Simulation summary

At the GW (G0W0 from PBE) level, CaMgAsI [No. 25] ((001) biaxial strain, ε = +3%) shows a theoretical band gap of 2.04 eV.
According to PBE, Cu2ScAlO4 [No. 10] has an electron effective mass of 0.74 m_e.
According to PBEsol, Ti4AlN3 [No. 194] (uniaxial strain ε = -3% along [0001]) has a mean transverse strain of 0.669 %.
According to r2SCAN, B2 RuGa has a volume of 13.5 Å³/atom. Experiment gives RuGa (Pm-3m) a volume of 13.64 Å³/atom (diffraction).
According to PBE, Ni4AgCuSn2 [R-3m] (-0.75% biaxial strain in the (10-10) plane) has a density of states within about 0.2 eV of the Fermi level of 0.561 states/eV per atom, an energy relative to the unstrained cell of 0.709 meV/atom and a mean in-plane stress, positive in tension of -0.991 GPa.
According to GFN1-xTB (tight binding), Ge3Si7 [No. 8] has a theoretical smallest direct gap of 0.539 eV.
At the PBE level, In2ScAlO6 [P4/mmm] shows a density of 5.555 g/cm³, a mean distance to the nearest neighbour of 2.052 Å, a lattice constant a of 3.925 Å, a lattice constant c of 7.716 Å and a mean distance from the In site to its 12 nearest neighbours of 2.760 Å.
According to MACE-MPA-0 (machine-learned potential), In3Cu5O4 [C2/m] (at 5 GPa) has a volume of 15.0 Å³/atom.
According to optB86b-vdW, ScPb2AsS6 [Fm-3m] has a density of states within about 0.2 eV of the Fermi level of 0.551 states/eV per atom.
According to AM05, CoCuGeSi [Pmc21] (-2.4% uniaxial strain along [010]) has a volume of 12.7 Å³/atom.
According to PBEsol, Ti2SiGe [No. 47] ((001) biaxial strain, ε = -1.5%) has a longest distance from Si to its first shell of neighbours of 2.894 Å and a strain normal to the (001) plane of 1.968 %.
According to MACE-MPA-0 (machine-learned potential), TaTiMo2 [Cmm2] has a bulk modulus of 201 GPa.
According to RPBE, MgCdGe2P4 [No. 82] has a hole mass (harmonic mean over directions) of 0.237 m_e.
At the TPSS level, ZrPd3Si2Ge2 [No. 6] (remark: doubtful: it includes the strain energy of another functional's geometry) shows a formation energy of -0.41 eV/atom.
At the HSE06 level, Cd4S3Se [No. 156] shows a theoretical smallest direct gap of 1.776 eV.
According to rSCAN, cubic GeTe [No. 225] has a theoretical smallest direct gap of 0.184 eV.
At the r2SCAN level, T-La2CuO4 [No. 139] (+2% strain along the [001] axis, no transverse cell relaxation) shows a mean distance to the nearest neighbour of 2.157 Å, a shortest distance from La to its first shell of neighbours of 2.356 Å and a longest distance from La to its first shell of neighbours of 2.356 Å.
According to MACE-MPA-0 (machine-learned potential), Hf2ZrCrN4 [No. 25] has a formation energy of -1.44 eV/atom.
At the PET-MAD-S 1.6 (machine-learned potential) level, WMoO6 [No. 11] ((001) biaxial strain, ε = +2%) shows a volume of 14.4 Å³/atom.
At the PBE level, rock-salt InN (uniaxial strain ε = +1.6% along [001]) shows a lowest optical phonon at the zone centre (negative if imaginary) of 185.4 cm⁻¹.
According to PBE, Sr2ZrNbO6 [No. 123] has a density of 5.414 g/cm³, a mean distance to the nearest neighbour of 2.213 Å, a lattice constant a of 4.117 Å, a lattice constant c of 8.241 Å and a mean distance from the Zr site to its 6 nearest neighbours of 2.074 Å.
At the PET-OMAD-S (machine-learned potential) level, YNb3C3 [No. 187] ((0001) biaxial strain, ε = +3%) (remark: doubtful: it relaxed to a cell whose proportions differ from the given one's by over 8%) shows an energy relative to the unstrained cell of 9.727 meV/atom and a mean in-plane stress, positive in tension of 5.221 GPa.
At the GW (G0W0 from PBE) level, Ge3SiO8 [No. 10] shows a theoretical smallest direct gap of 4.629 eV.
At the rSCAN level, C49 TiSi2 [Cmcm] shows a density of states within about 0.2 eV of the Fermi level of 0.240 states/eV per atom.